Computed values

| Compound | Space group | System | Method | Calculated energy band gap [eV] | lab value |
|---|---|---|---|---|---|
| K2PdSe10 | Pbam | on the r2SCAN+rVV10 structure | r2SCAN+DMFT at 600 K with a fixed double counting, paramagnetic | 1.7 | - |
| chernovite-(Y) (yttrium arsenate) | - | - | HSEsol | 6.2 | - |
| Ba2V4Te3O18 | C2/c | - | HSEsol | 4.2 | - |
| dithallium tritelluride (Tl2Te3) | Cc | on the r2SCAN+rVV10 structure | B3LYP | 1.1 | Tl2Te3 (C2/c): band gap = 0.68 eV |
| RuGa2 | Fddd | - | B3LYP | 0.9 | band gap = 0.36 eV (polycrystal, 95% dense, Arrhenius fit of resistivity above 500 K) |
| lanthanum copper oxyselenide (LaCuOSe) | P4/nmm | on the r2SCAN structure | DD-r2SCANH with spin-orbit coupling | 2.8 | band gap = 2.8 eV (direct) |
| molybdenum diiodide (MoI2) | Cmce | - | OFR2 | 1.8 | - |
| calcite-type vanadium borate | R-3c | - | r2SCAN | 0.4 | - |